When HgZn3S2Se2 in P3m1 is calculated with HSE06, the computed lowest direct band-gap energy E_dir is 1.812 eV.

When Sc₂RbCl₇ in Cmmm (+3% biaxial strain in the (001) plane) is calculated with DD-PBE0, the computed lowest direct band-gap energy E_dir is 5.041 eV.

We ran DD-PBE0 on Hg₃CdBeS₅ in R3m and found that its computed lowest direct band-gap energy E_dir is 0.978 eV.

When BN in Fmm2 (+3% shear strain between [100] and [010]) is calculated with GW (G0W0 from HSE06), the computed lowest direct band-gap energy E_dir is 6.806 eV. As measured, BN (hexagonal (h-BN), P63/mmc) has a smallest direct gap of 6.45 eV (film, doped, 300 K, photocurrent excitation spectroscopy).